Within GFN1-xTB (tight binding), Al₂Ga₂BP₅ (space group No. 160) (-3% axial strain in the [11-20] direction) is found to have an atomic volume of 20 Å³ per atom.
Within rVV10, In₂NP (space group No. 187) (remark: doubtful) is found to have a D(E) averaged from about 0.2 eV below to about 0.2 eV above EF of 0.241 states/eV per atom.
Within PET-OMat-S (machine-learned potential), half-Heusler CoTiAs (remark: without LO-TO splitting) is found to have a maximum zone-center phonon frequency (no LO-TO splitting) of 274 cm^-1.
Ga₃InSb₄ (space group No. 156) was studied in PET-MAD-S 1.6 (machine-learned potential), where its bulk modulus equals 47 GPa.
Zn₃CdO₄ (space group No. 38) was studied in HSE06@PBE, where its computed minimum direct band gap equals 1.887 eV. Experimentally, Zn3CdO4 (alloy, P63mc) has a band gap of 2.46 eV (film, near-band-edge luminescence).
InN (-1.5% axial strain in the [0001] direction) was studied in HSEsol, where its computed minimum direct band gap equals 0.736 eV. Experimentally, unstrained InN (wurtzite, P63mc) has a band gap of 0.7 eV (298 K, approximate).
Within PBE+U, double perovskite MoMnBa₂O₆ (space group No. 225) is found to have a formation energy of -2.7 eV/atom.
B₄As₃Sb (space group No. 8) (-3% biaxial (001) strain at constant perpendicular cell length) was studied in DFT-PBEsol (remark: doubtful), where its orientationally averaged electronic relative permittivity εr,∞ equals 10.17 and its mean long-wavelength refractive index equals 3.189.
Within PBE+D3, InGaSb2 (space group P3m1) (+1% uniaxial strain along [11-20]) is found to have an E_strain of 0.650 meV atom⁻¹ and a stress along the uniaxial loading direction (positive for tension) of 0.629 GPa.
Within DFT-r2SCAN, fergusonite NbYO₄ (at a pressure of 5 GPa) is found to have an atomic volume of 12 Å³ per atom. In the lab, NbYO4 (C2/c) at ambient pressure shows a volume of 12.36 Å³/atom (diffraction).
Within B3LYP, InNaF₄ (space group No. 166) is found to have a computed minimum direct band gap of 6.893 eV.
Within HSE06@PBE, LuYLa₂O₆ (space group No. 8) is found to have a computed minimum direct band gap of 5.959 eV.
Within DFT-r2SCAN, ScInZn₂O₅ (space group No. 194) (cell parameters taken from Zn₂InGaO₅) is found to have a computed E_gap of 2.4 eV.
SnSiO₄ (space group No. 4) ([100], [010] shear strain component = +5.4%) was studied in RPBE, where its computed minimum direct band gap equals 2.680 eV.
TaVMoC2 (space group R3m) (+1.5% uniaxial strain along [1-100]) was studied in DFT-r2SCAN, where its cell length a equals 3.079 Å, its unit-cell parameter c equals 21.29 Å, its density ρ equals 10.11 g/cm^3, its average nearest-neighbor distance equals 2.115 Å, its min. V–1NN distance equals 2.129 Å and its longest V bond length in the first coordination shell equals 2.156 Å.
Within r2SCAN+D3(BJ), ilmenite-type SnMgO₃ is found to have an atomic volume of 11 Å³ per atom.